At the r²SCAN level, Y2BiO2 in I4/mmm (uniaxial [100] strain of +3%) (remark: doubtful: the k-mesh, or the interpolation on it, may be too coarse) shows an energy relative to the unstrained cell of 3.918 meV/atom and a uniaxial stress, positive in tension of 2.440 GPa.

As measured, HfSiO4 (I41/amd) has a volume of 10.73 Å³/atom (diffraction). At the LDA level, HfSiO4 in I41/amd shows a volume of 11 Å³ per atom.

According to MS-PBEl, Gd5AsSb4 in I4/mmm has a density of states within about 0.2 eV of the Fermi level of 0.124 states/eV per atom, a spin polarisation near the Fermi level of 32.12 % and a largest spin moment on one atom of 6.864 μB.

According to PBEsol, Rb2IBrF2 in Cmcm has a mean electron mass of 0.82 electron masses.

At the rSCAN level, ZrAuZn2 in F-43m (remark: doubtful: it includes the strain energy of another functional's geometry) shows an energy of formation of -0.4 eV per atom.

At the r²SCAN level, SrMgCd2Zn2 in P-3m1 shows a volume of 23 Å³ per atom.

According to r²SCAN, Ti2N2S in I4/mmm (remark: without LO-TO splitting) has a top optical phonon of 655 cm⁻¹.

At the HSE06 level, Hf2ZnN in R-3m shows a density of states within about 0.2 eV of the Fermi level of 0.289 states/eV per atom and a mean Fermi velocity of 5.968 10⁵ m/s.

According to PBEsol, Ga3Al4As7 in I-4m2 has a volume of 23 Å³ per atom.

According to r²SCAN+D3(BJ)-ATM, Sr2ScBiO6 in R-3 has a mean electron mass of 0.62 electron masses.

At the PET-OMat-S (machine-learned potential) level, CrMn2Ni in Fm-3m ((001) plane strained biaxially by +2.4%) shows a lowest optical phonon at the zone centre (negative if imaginary) of 182.4 cm⁻¹.

At the r²SCAN+rVV10 level, Ge4SSeTe2 in Pm shows a hole mass (harmonic mean over directions) of 0.956 m_e.

In the lab, BaMoO4 (I41/a) shows a bulk modulus of 56 GPa (scheelite, high-pressure synchrotron powder X-ray diffraction). At the r²SCAN level, scheelite-type BaMoO4 in I41/a shows a bulk modulus of 64 GPa.

According to r²SCAN, Li2Ga in Cmcm (+2% uniaxial strain along [010], other dimensions held) (remark: without LO-TO splitting) has a top optical phonon of 411 cm⁻¹.

At the PET-OMat-S (machine-learned potential) level, Ba2Cd6BiSb in Amm2 (same cell size and shape as Ba2In6BiSb) (remark: without LO-TO splitting) shows a top optical phonon of 104 cm⁻¹.

At the PBEsol level, Ni5AuSn2 in Amm2 shows a bulk modulus of 180 GPa.